Calculated properties

Crystal & Space group & System & Theory & Remark & Result & lab value \\
\hline
ilmenite-type CuVO$_{3}$ & No. 148 & - & Meep, on r2SCAN+U with the gap of HSE06 & - & wire-grid extinction ratio at 248 nm 38.1 dB; wire-grid transmittance at 248 nm 44 % & - \\
SnMoO$_{4}$ & No. 52 & - & r²SCAN & - & formation energy -1.87 eV/atom & - \\
Si2OS3 & P2/c & - & r2SCAN+rVV10 & - & formation energy -1.27 eV/atom & - \\
Rb$_{2}$WO$_{3}$(TeO$_{3}$) & No. 198 & (211) surface & r²SCAN & perhaps lowered by a distortion & surface energy 0.43 J/m2 & - \\
WTeSe & No. 164 & - & r2SCAN+rVV10 & - & formation energy -0.30 eV/atom & - \\
TlGe$_{2}$Te$_{3}$ & No. 44 & - & r²SCAN & - & density 6.79 g/cm³; energy above competing phases 88 meV/atom; cohesive energy 2.85 eV/atom; states at Fermi level 0.18 per eV per atom & - \\
Al$_{4}$Rh$_{2}$O$_{9}$ & No. 12 & - & HSE & - & volume 9.4 Å³/atom & - \\
Cs$_{2}$Sb$_{3}$ & No. 69 & - & r2SCAN+rVV10 & - & bulk modulus 11 GPa & - \\
LiV$_{2}$O$_{5}$ & No. 62 & - & r2SCAN+U & - & volume 11.6 Å³/atom & volume = 11.66 Å³/atom (diffraction) \\
Cu$_{3}$TeS$_{2}$(001) surface & No. 44 & - & r²SCAN & - & surface energy 0.43 J/m2 & - \\
Ga$_{4}$TeSe$_{3}$ & No. 156 & - & r2SCAN+D4 & - & bulk modulus 29 GPa & - \\
TiWO$_{5}$ & No. 85 & - & r2SCAN+U & - & electronic permittivity 4.05; lowest optical vibration at Γ 87 cm⁻¹; highest vibration at Γ, with the longitudinal shift 1029 cm⁻¹; lowest polar vibration 187 cm⁻¹; static birefringence 0.89 & - \\